CsRb<sub>3</sub>S<sub>2</sub> in P-4m2, #115 by DFT-PBEsol → calculated E<sub>g</sub> 1.88 eV
Co<sub>2</sub>NiGa<sub>3</sub> in P4/mmm, #123 by DFT-HSE06 → calculated E<sub>g</sub> 0.00 eV
Nb2IrCu in P4/mmm, on the lattice of Nb2IrPd by DFT-HSE06 → calculated E<sub>g</sub> 0.00 eV
InGaN<sub>2</sub> in P-4m2, #115, biaxial ε<sub>∥</sub> = +1%, (100) plane by SCAN0 → calculated E<sub>g</sub> 2.10 eV; vs lab value: In0.5Ga0.5N (alloy, wurtzite, P63mc): band gap = 1.75 eV (film, 295 K, optical absorption)